| formula | space group | case | functional | result | experiment |
|---|---|---|---|---|---|
| D022-Mn3Ga | No. 139 | - | LAK | D(E) averaged from about 0.2 eV below to about 0.2 eV above EF 0.695 states/eV per atom; average Fermi velocity 2.598 10⁵ m/s; spin polarisation near the Fermi level -21.05 %; largest local spin magnetic moment μ_spin 3.815 Bohr magnetons | ordered moment = 3 μB (powder, for Mn, neutron diffraction) |
| SrLa2Hg3 | P4/mmm | +4.5% shear strain between [100] and [001] | DFT-PBEsol | D(E) averaged from about 0.2 eV below to about 0.2 eV above EF 0.998 states/eV per atom; strain energy 4.576 meV per atom; shear stress component 1.111 GPa | - |